How well do first-principles methods describe orthorhombic CuS (Cmcm)?

Superconducting temperature. Experiment gives 1.6 K. Calculations give 0 K with isotropic Eliashberg theory in r2SCAN, 0 K with anisotropic Eliashberg theory in r2SCAN, 0 K with isotropic Eliashberg theory in PBEsol, 0 K with r2SCAN meta-GGA and 0 K with anisotropic Eliashberg theory in PBEsol.

Volume. Experiment gives 16.71 Å³/atom (8 K, diffraction). Calculations give 16.16 Å³/atom with PET-OMAD-S (machine-learned potential), 16.49 Å³/atom with r2SCAN+rVV10, 17.18 Å³/atom with DFT (PBE), 16.89 Å³/atom with rev-vdW-DF2, 16.75 Å³/atom with r2SCAN meta-GGA and 16.96 Å³/atom with PET-OMat-S (machine-learned potential).